- Rh$_2$Ni$_2$Mg$_3$In (Fmmm), (100) plane strained biaxially by +1.5%: r2SCAN+rVV10 average volume per atom 14.7 A^3/atom
- Al$_3$As$_3$Si$_3$Se$_2$S (P31m): rVV10 average volume per atom 24.2 A^3/atom
- Fr2AgGaF6 (francium silver gallium fluoride) (Fm-3m), under biaxial strain of +0.75% in the (111) plane: r²SCAN average volume per atom 17.8 A^3/atom
- Ta$_2$TiNb$_3$ (R-3m): PET-OMat-S (machine-learned potential) average volume per atom 18.4 A^3/atom
- TiRh$_5$ (Cmmm), ε_[001] = +2%, uniaxial: LDA average volume per atom 13.5 A^3/atom
- LiI (P-3m1), +1% uniaxial strain along [1-100]: rVV10 average volume per atom 32.0 A^3/atom [lab value: unstrained LiI (Fm-3m): volume = 27.00 Å³/atom (diffraction)]
- KAg$_2$SbSe$_4$ (I-42m), (100) plane strained biaxially by +1%: r²SCAN average volume per atom 29.2 A^3/atom
- RbBiS$_2$ (R-3m): vdW-DF2 average volume per atom 31.7 A^3/atom
- SnBr$_2$ (C2/m), under 4 GPa pressure: r2SCAN+rVV10 average volume per atom 27.5 A^3/atom
- NiBi$_2$ (C2/m), under 1 GPa pressure: SG4 average volume per atom 22.5 A^3/atom
- Pt (Fm-3m), (111) plane strained biaxially by +1.5%: PET-OMAD-S (machine-learned potential) average volume per atom 15.2 A^3/atom [lab value: unstrained Pt (Fm-3m): volume = 15.08 Å³/atom (diffraction)]
- Sr$_2$HfO$_4$ (Pbam), (001) plane strained biaxially by -3%: r2SCAN+D3(BJ)-ATM average volume per atom 14.1 A^3/atom
- AlB2-type HfB$_2$ (P6/mmm), ε_[11-20] = +1.5%, uniaxial: TPSS average volume per atom 9.9 A^3/atom [lab value: unstrained HfB2 (P6/mmm): volume = 9.90 Å³/atom (diffraction)]
- ordered Mg$_{0.5}$Cd$_{0.5}$S$_{0.75}$Te$_{0.25}$ (R3m): GGA-PBEsol average volume per atom 26.0 A^3/atom
- ordered In$_{0.25}$Al$_{0.75}$P$_{0.25}$As$_{0.75}$ (Pmm2), under 8 GPa pressure: LDA average volume per atom 20.9 A^3/atom
- Ti$_4$Si$_3$Pd (P4/mmm): GGA-PBEsol average volume per atom 14.2 A^3/atom